Volume: theory against experiment

### Sr5B4TeO14 (P4/mnc)
| source | value | notes |
|---|---|---|
| experiment | 12.52 Å³/atom | 293 K, diffraction |
| DFT-r2SCAN | 12.61 Å³/atom | calculated |
| DFT-HSE06 | 12.69 Å³/atom | calculated |

### NaIO3 (Pnma)
| source | value | notes |
|---|---|---|
| experiment | 14.94 Å³/atom | diffraction |
| DFT-r2SCAN | 14.78 Å³/atom | calculated |
| DFT-PBEsol | 14.51 Å³/atom | calculated |
| DFT-HSE06 | 15.24 Å³/atom | calculated |

### CsDy2Ag3Te5 (Cmcm)
| source | value | notes |
|---|---|---|
| experiment | 30.92 Å³/atom | 293 K, diffraction |
| r²SCAN+rVV10 | 30.77 Å³/atom | calculated |

### BaMo6O10 (Pnma)
| source | value | notes |
|---|---|---|
| experiment | 11.85 Å³/atom | diffraction |
| r²SCAN+U | 12.7 Å³/atom | calculated |

### Rb3BP2 (C2/c)
| source | value | notes |
|---|---|---|
| experiment | 32.33 Å³/atom | diffraction |
| r²SCAN+rVV10 | 31.79 Å³/atom | calculated |
| DFT-r2SCAN | 32.65 Å³/atom | calculated |
| HSEsol | 31.44 Å³/atom | calculated |

### C10H8Cl2CuN2 (C2/c)
| source | value | notes |
|---|---|---|
| experiment | 11.10 Å³/atom | 293 K, diffraction |
| r²SCAN+rVV10 | 10.71 Å³/atom | calculated |

### Ce6Mg23As (Fm-3m)
| source | value | notes |
|---|---|---|
| experiment | 25.79 Å³/atom | 298 K, diffraction |
| DFT-r2SCAN | 25.76 Å³/atom | calculated |

### Zn3In2S6 (P3m1)
| source | value | notes |
|---|---|---|
| experiment | 22.29 Å³/atom | diffraction |
| DFT (LDA) | 20.42 Å³/atom | calculated |
| DFT-PBE | 22.25 Å³/atom | calculated |
| PBE0 | 21.72 Å³/atom | calculated |

### C14H8N2 (P21)
| source | value | notes |
|---|---|---|
| experiment | 10.79 Å³/atom | 173 K, diffraction |
| PET-MAD-S 1.6+D3(BJ) (machine-learned potential) | 10.39 Å³/atom | calculated |

### Sr3MoN4 (C2/c)
| source | value | notes |
|---|---|---|
| experiment | 18.70 Å³/atom | 293 K, diffraction |
| DFT-r2SCAN | 18.79 Å³/atom | calculated |
| DFT-HSE06 | 18.71 Å³/atom | calculated |

### Cu3In2(PO4)4 (P21/c)
| source | value | notes |
|---|---|---|
| experiment | 11.76 Å³/atom | diffraction |
| r²SCAN+U | 11.84 Å³/atom | calculated |
| DFT-r2SCAN | 11.85 Å³/atom | calculated |

### C6H6N4NiS2 (P212121)
| source | value | notes |
|---|---|---|
| experiment | 13.13 Å³/atom | 293 K, diffraction |
| r²SCAN+rVV10 | 12.29 Å³/atom | calculated |

### Ba2NiMnClF7 (P21/m)
| source | value | notes |
|---|---|---|
| experiment | 16.18 Å³/atom | diffraction |
| r²SCAN+U | 16.07 Å³/atom | calculated |

### CsHg2Br5 (P21/m)
| source | value | notes |
|---|---|---|
| experiment | 35.19 Å³/atom | diffraction |
| DFT-r2SCAN | 36.68 Å³/atom | calculated |
| DFT-PBE | 40.32 Å³/atom | calculated |
| r²SCAN+rVV10 | 33.71 Å³/atom | calculated |

### CsCd(NO2)3 (R3)
| source | value | notes |
|---|---|---|
| experiment | 14.77 Å³/atom | diffraction |
| DFT-HSE06 | 15.25 Å³/atom | calculated |
| DFT-PBE | 15.89 Å³/atom | calculated |
| DFT-r2SCAN | 14.74 Å³/atom | calculated |

### Sc2Ru3Si4 (C2/c)
| source | value | notes |
|---|---|---|
| experiment | 14.74 Å³/atom | 293 K, diffraction |
| DFT-r2SCAN | 14.71 Å³/atom | calculated |